DFT results

Sc3BTl (#221)
functional: LDA
calculated band gap: 0.00 eV

Cu2AlGaS4 (#82)
functional: SCAN
calculated band gap: 1.68 eV

PtPdSi2 (#11), (001) face, 12.1 Å thick film
functional: PBE
calculated band gap: 0.00 eV

CdCl2-type MgCl2, 2D slab, 1-layer
functional: HSE06@PBE
calculated band gap: 7.45 eV
measured: bulk MgCl2 (R-3m): band gap = 9.2 eV

Sn3SiO8 (#71)
functional: HSE06@PBE
calculated band gap: 3.35 eV

MgZnSe2 (#160), (11-20) face, 4.0 Å thick film
functional: r2SCAN
calculated band gap: 3.32 eV

AuCrS2 (#166), (11-20) face, 3.6 Å thick film
functional: PBE
calculated band gap: 0.00 eV

C (#227), (111) face, H-passivated thin film, t = 6.2 Å
functional: optB88-vdW
remark: doubtful
calculated band gap: 4.61 eV
measured: bulk C (diamond II, Fd-3m): band gap = 5.47 eV

Hg2P3Cl (#15), (001) face, 11.2 Å thick film
functional: HSE06@PBE
calculated band gap: 0.55 eV

AlOCl (#59)
functional: PBE+D3(BJ)
calculated band gap: 5.71 eV

alpha-cristobalite SiO2, (001) face, 7.0 Å thick film
functional: HSE06
calculated band gap: 5.23 eV
measured: SiO2 (P3221): optical gap = 8.5 eV (the onset of absorption, not the exciton's peak, at 80 K, by optical absorption, on a single crystal)

Zn3CdTeSe3 (R3m)
functional: PBEsol
calculated band gap: 0.78 eV

Bi2InSbTe6 (Pm), sheet, 2 layers
functional: PBE+D3(BJ)
calculated band gap: 0.18 eV

HfTi3S4O4 (Cmmm)
functional: SCAN
calculated band gap: 0.00 eV

1T-PtSSe, 2D slab, 3-layer slab
functional: rev-vdW-DF2
remark: doubtful: the gap is so narrow that the bands may be crossed or inverted
calculated band gap: 0.11 eV

ScAlN2 (#33), (010) face, 10.3 Å thick film
functional: HSE06
calculated band gap: 3.63 eV

CoNi2Al3 (P21/m), (010) surface, 4.0 Å film
functional: LDA
calculated band gap: 0.00 eV

HfZrSe2Te2 (#10)
functional: r2SCAN+D3(BJ)-ATM+SOC
calculated band gap: 0.00 eV

IrCuGe2 (Pnnm), (010) surface, 13.1 Å film
functional: rSCAN
calculated band gap: 0.00 eV

CSi7 (#8)
functional: PBEsol
calculated band gap: 0.00 eV

AgSbSeTe (P3m1), (11-20) surface, 6.4 Å film
functional: HSE06@PBE
calculated band gap: 0.75 eV

rock-salt LuBi, (001) face, 15.6 Å thick film
functional: revPBE+D3(BJ)
calculated band gap: 0.00 eV
measured: bulk LuBi (Fm-3m): band gap = 0 eV (metallic, no gap)

PbSe (#63), 2D slab, 3-layer slab
functional: r2SCAN
calculated band gap: 1.33 eV
measured: bulk PbSe (halite, Fm-3m): band gap = 0.27 eV

Ga8Te3SeS4, sheet
functional: LDA
calculated band gap: 1.56 eV